Within BEEF-vdW, Ge₄SnSTe₄ [R3̄m] is found to have a cell volume per atom of 27.7 Å3/atom.

Within GFN1-xTB (tight binding), Ga₂Al₃NAs₄ [R3m] is found to have a cell volume per atom of 20.5 Å3/atom.

Mo₄Zr [I4/m] was studied in DFT (PBEsol), where its cell volume per atom equals 16.3 Å3/atom.

Nb₂Cr₄Mo₃ [P3̄m1] was studied in DFT (PBEsol), where its cell volume per atom equals 14.0 Å3/atom.

Within HSE06 hybrid DFT, Pb3HgSSe3 [Pm] is found to have a cell volume per atom of 33.6 Å3/atom.

Within r2SCAN meta-GGA, SrTaO₃ [I4/mcm] (+1.5% strain applied along the [110] axis) is found to have a cell volume per atom of 13.3 Å3/atom.

Within GFN1-xTB (tight binding), Pb₅SSe₂Te₂ [R3̄m] (ordering with R3̄m symmetry, 14% of pairs unlike) is found to have a cell volume per atom of 26.9 Å3/atom.

Within r2SCAN meta-GGA, Ag₃NbSeTe₃ [R3m] (ordering with Cm symmetry, 50% of pairs unlike) is found to have a cell volume per atom of 32.1 Å3/atom.

Co₄Ga [I4/m] was studied in r2SCAN meta-GGA (remark: doubtful), where its cell volume per atom equals 11.4 Å3/atom.

Experimentally, CuGaS2 (I-42d) has a volume of 18.72 Å³/atom (diffraction). Within r²SCAN+rVV10, CuAu-ordered CuGaS2 [P-4m2] is found to have a cell volume per atom of 18.4 Å3/atom.

Mo₃WO₁₂ [Cm] (biaxially strained by +2% in the (001) plane) was studied in r²SCAN+rVV10, where its cell volume per atom equals 12.4 Å3/atom.

PdPb₃ [Pmmn] was studied in PET-OMat-S (machine-learned potential), where its cell volume per atom equals 27.7 Å3/atom.

When unstrained As2S3 (P21/c) is measured, the volume is 23.38 Å³/atom (diffraction). Within r²SCAN+D3(BJ), orpiment (arsenic(III) sulfide) (-1.2% strain applied along the [001] axis) is found to have a cell volume per atom of 23.5 Å3/atom.

ScAl₂GaN₄ [Cmmm] was studied in DFT (PBEsol), where its cell volume per atom equals 9.4 Å3/atom.

VNi4S4 [I-42m] was studied in HSE06 hybrid DFT, where its cell volume per atom equals 15.0 Å3/atom.

Within r2SCAN meta-GGA, V3WCN2 [Imm2] (+1.2% biaxial strain in the (010) plane) is found to have a cell volume per atom of 10.2 Å3/atom.